Calculations on wurtzite BAs (+2.4% equibiaxial strain in (0001)) with PBE yield a V/N of 14.6 A^3/atom. Experiment gives unstrained BAs (F-43m) a volume of 13.63 Å³/atom (diffraction). With PBE, we obtain for Pb2BiTaO6 (P4/mmm) (pressure: 12 GPa) a V/N of 14.4 A^3/atom. Calculations on Sn2CSe6 (C222) (at 6 GPa) with PBEsol yield a V/N of 27.8 A^3/atom. With PBE, we obtain for BaMnSb2 (I4/mmm) (-1.2% equibiaxial strain in (001)) (remark: not the ground state) a V/N of 30.6 A^3/atom. Experiment gives unstrained BaMnSb2 (I4/mmm) a volume of 31.22 Å³/atom (diffraction). Calculations on GeSb2S4 (R-3m) (-1% equibiaxial strain in (0001)) with r2SCAN+rVV10 yield a V/N of 22.3 A^3/atom. With LDA, we obtain for MnP-type WP a V/N of 14.1 A^3/atom. Measurements on it find a volume of 14.39 Å³/atom (diffraction). Calculations on CrReCo2P2 (Pmn21) with PET-OMat-S (machine-learned potential) yield a V/N of 11.5 A^3/atom. With PBEsol, we obtain for LaYAl2O6 (P-3m1) a V/N of 12.5 A^3/atom. Calculations on moissanite-6H (SiC) (starting from P63mc structure 1) with LDA yield a V/N of 10.3 A^3/atom. When SiC (P63mc) is measured, the volume is 10.36 Å³/atom (6-layer polytype, diffraction). Calculations on SnGe (Fmmm) (+4.5% equibiaxial strain in (001)) with LAK yield a V/N of 26.9 A^3/atom. With PBEsol, we obtain for FePtGeSi (P2_1) (remark: doubtful) a V/N of 13.5 A^3/atom. Calculations on β-Si3N4 (P6_3/m) with r²SCAN yield a V/N of 10.4 A^3/atom. In experiments on Si3N4 (P63/m), the volume is 10.39 Å³/atom (150 K, diffraction). Calculations on Ga2AlP2Sb (P3m1) with PBE yield a V/N of 23.7 A^3/atom. With PBEsol, we obtain for GaAlSb2 (R3m) (-1.5% uniaxial strain along [0001]) a V/N of 28.7 A^3/atom. Calculations on CuAu-ordered InGaSb2 (P-4m2) with PET-MAD-S 1.6+D3(BJ) (machine-learned potential) yield a V/N of 31.4 A^3/atom. With PBE+D3(BJ), we obtain for InGa2AlSe4 (P3m1) (+1% equibiaxial strain in (0001)) a V/N of 26.0 A^3/atom. Calculations on In6Sb5N (P31m) (-1.2% equibiaxial strain in (0001)) with r²SCAN yield a V/N of 30.4 A^3/atom. With AM05, we obtain for Bi3P (Cm) a V/N of 30.2 A^3/atom. With MACE-MPA-0 (machine-learned potential), we obtain for CoCu3Al3 (Imm2) (+2.25% biaxial strain in the (100) plane) a V/N of 13.1 A^3/atom. Calculations on Cr2MoN3 (P-62c) with PBE yield a V/N of 9.0 A^3/atom. Calculations on Fe3Hf2Si2P2 (Cmce) with PBE yield a V/N of 13.1 A^3/atom. With PBE, we obtain for CsPbClI2 (Pmmm) (at 2 GPa) a V/N of 41.0 A^3/atom. With rev-vdW-DF2, we obtain for NbMoPt6 (P-6m2) (-1% axial strain in the [0001] direction) a V/N of 15.5 A^3/atom. With PBE, we obtain for Ir a V/N of 14.5 A^3/atom. As measured, it has a volume of 14.15 Å³/atom (diffraction).